tetragonal NaAgSe [P4/nmm], biaxially strained by +1.5% in the (001) plane; PBE+D3(BJ) (remark: doubtful: so small a gap may close between the k-points); calculated E_g: 0.09 eV
orthorhombic zinc silicon nitride, uniaxial [010] strain of +1.5%; HSE06@PBE; calculated E_g: 4.55 eV
tetragonal Sr2HfSnO6 [P4/mmm], under 8 GPa; HSE06@PBE; calculated E_g: 4.70 eV
monoclinic Ni3Cu3Sn2 [Pm], uniaxial [001] strain of +1.5%; DFT (PBEsol); calculated E_g: 0.00 eV
trigonal Fe2PdNi [P3m1]; DFT-LDA; calculated E_g: 0.00 eV
orthorhombic Na2SiO3 (sodium metasilicate) [Cmc2_1], biaxially strained by -2.4% in the (010) plane; HSE06@PBE; calculated E_g: 5.80 eV
trigonal InAlPAs [P3m1], biaxially strained by -1% in the (0001) plane; PBE0@PBE; calculated E_g: 2.65 eV
cubic MgZn3O4 [P-43m], uniaxial [001] strain of -1.5%; DFT (PBE); calculated E_g: 1.24 eV; vs measured: Mg0.25Zn0.75O (alloy, wurtzite, P63mc): band gap = 3.8 eV (film, 300 K, optical absorption)
tetragonal Ga4AlAs5 [I-4]; DFT (PBEsol); calculated E_g: 0.72 eV; vs measured: Al0.2Ga0.8As (alloy, F-43m): band gap = 1.7 eV (film, host layers of quantum well solar cell)
monoclinic SnGeSi4N8 [Pm], uniaxial [001] strain of +1.5%; DFT (PBEsol); calculated E_g: 2.71 eV
Sb3GaSe4Te2, atomically thin sheet, both in-plane lattice constants changed by +0.5%; HSE06@PBE (remark: doubtful: the k-points may have missed a band edge, or a crossing of bands); calculated E_g: 0.86 eV
monoclinic MgCdCu4Si2Se8 [Pm]; DFT (PBEsol); calculated E_g: 0.59 eV
monoclinic YLuSi2O7 [C2/m], biaxially strained by -1% in the (100) plane; AM05; calculated E_g: 4.95 eV
rhombohedral GeSi3 [R3m], biaxially strained by +4.5% in the (0001) plane; DFT (PBE); calculated E_g: 0.16 eV
monoclinic Cu4In3AlO8 [C2/m]; DFT (PBEsol); calculated E_g: 0.52 eV
monoclinic ScYN2 [P2/m]; DFT (PBEsol); calculated E_g: 0.00 eV
rhombohedral Li2TaNbO6 [R-3], uniaxial [0001] strain of +0.8%; HSE06@PBE (remark: doubtful: the k-points may have missed a band edge, or a crossing of bands); calculated E_g: 4.90 eV
hexagonal AlTaS4 [P-6m2]; DFT-LDA; calculated E_g: 0.00 eV
MgH2O2, atomically thin sheet; HSE06@PBE; calculated E_g: 5.00 eV
zinc-blende InAs [F-43m]; HSE06 hybrid DFT; calculated E_g: 0.00 eV; vs measured: band gap = 0.42 eV (zinc blende)
cubic Na3CuBr4 [P-43m]; DFT (PBEsol); calculated E_g: 1.66 eV
trigonal In4TeSe2S [P3m1]; HSE06@PBE; calculated E_g: 0.74 eV
Hg2NBr [R3m], at 8 GPa; PBE+D4; calculated E_g: 0.00 eV
ScIn3N4 [Cm], on the lattice of In3GaN4; HSE06 hybrid DFT; calculated E_g: 2.00 eV
monoclinic Ge8S2Se5Te [Pm], uniaxial [100] strain of -2%; rev-vdW-DF2; calculated E_g: 0.56 eV
tetragonal Cs2AgSbI6 (cesium silver antimony iodide) [P4/mmm]; PBE+D3; calculated E_g: 0.00 eV
rhombohedral Li2TaNbS6 [R3], biaxially strained by -2% in the (0001) plane; GW (G₀W₀@PBEsol); calculated E_g: 1.37 eV
InS [C2/m], +2% biaxial strain in the (010) plane; HSE06 hybrid DFT; calculated E_g: 1.29 eV; vs measured: unstrained InS (β, orthorhombic, Pnnm): band gap = 2.07 eV (indirect)
GeO2 [C2/c]; PBE0; calculated E_g: 6.29 eV; vs measured: GeO2 (rutile, P42/mnm): band gap = 4.6 eV (single crystal, spectroscopic ellipsometry)
tetragonal Ni6GeSi [P4/mmm], biaxially strained by -3% in the (001) plane; DFT (PBE); calculated E_g: 0.00 eV
trigonal GaAl2As3 [P3m1]; RPBE; calculated E_g: 0.90 eV
Mg3ZnO4 [Pm-3m]; GW (G₀W₀@PBEsol); calculated E_g: 4.23 eV